Computed values

Q: What does r²SCAN give for the (11-22) Hf$_5$Ga$_3$ surface in P6$_3$/mcm, #193?
A: The surface formation energy is 1.9 J/m2.

Q: What does r²SCAN give for Y$_4$NiRh$_3$ in Pm, #6?
A: The bulk modulus B is 94 GPa.

Q: What does r²SCAN give for AlWCl$_8$ in Cmcm, #63?
A: The calculated direct band gap is 0.54 eV.

Q: What does r²SCAN+U give for lithium magnesium germanate (Li$_2$MgGeO$_4$) in Pmn2$_1$, #31 (nonmagnetic calculation)?
A: The mean atomic volume is 11 A^3/atom.

Q: What does r²SCAN (on a learned potential's structures, which DFT didn't relax again where its forces were small, with any size correction from that potential's own relaxations) give for Sr$_6$NbO$_8$ in Fm-3m, #225 (remark: here with no correction for the supercell's size)?
A: The migration energy for vacancy-mediated O diffusion along the most favorable pathway is 2.11 eV.

Task: estimate the r²SCAN with independent particles and HSE06's gap, at 589 nm result for Al$_2$MoO$_6$ in P4$_2$/mnm, #136 (gap: HSE06, wavelength: 589, thickness: 500).
Answer: refractive index n at 589 nm (below the direct band gap) 2.45 and birefringence Δn at 589 nm for a photon energy below the direct gap 0.148

Q: What does HSE06+D3 give for Li2CdSiTe4 in I-42m?
A: The net spin moment is 0.0 μ_B/atom.

Task: estimate the r²SCAN result for the (301) Al$_{12}$Si surface in Im-3, #204.
Answer: surface formation energy 0.9 J/m2

Task: estimate the r²SCAN+rVV10 result for lanthanum dimolybdate (La$_2$Mo$_2$O$_9$) in P1, #1.
Answer: net spin moment 0.0 μ_B/atom

Task: estimate the r²SCAN result for the (100) surface of PrSc15Mo8O48 in Fmm2.
Answer: surface formation energy 0.9 J/m2

Q: What does r²SCAN give for Ta$_2$CF$_2$ in P-3m1, #164?
A: The net spin moment is 0.0 μ_B/atom.

Q: What does r²SCAN give for Os$_2$B$_3$ in P6$_3$/mmc, #194?
A: The bulk modulus B is 356 GPa.
In experiments on it, the bulk modulus is 397 GPa (powder, synchrotron XRD in a diamond anvil cell to 358 GPa).

Task: estimate the HSE06 with spin-orbit coupling where it matters, at 300 K result for ordered In$_{0.25}$Ga$_{0.75}$N in Pmn2$_1$, #31.
Answer: valence-band DOS effective mass m$_d$* from HSE06 1.55 m₀

Task: estimate the r²SCAN+rVV10 result for the (100) ZrTi$_2$Ga$_5$ surface in P4/mbm, #127.
Answer: workfunction 4.7 eV

Task: estimate the r²SCAN result for MgCu$_5$Ga$_7$ in Imm2, #44.
Answer: mean energy for a set of vacant lattice sites 0.07 eV

Q: What does r²SCAN give for potassium calcium bromide (KCaBr$_3$) in Cmcm, #63?
A: The ΔH$_f$ is -2.2 eV atom⁻¹.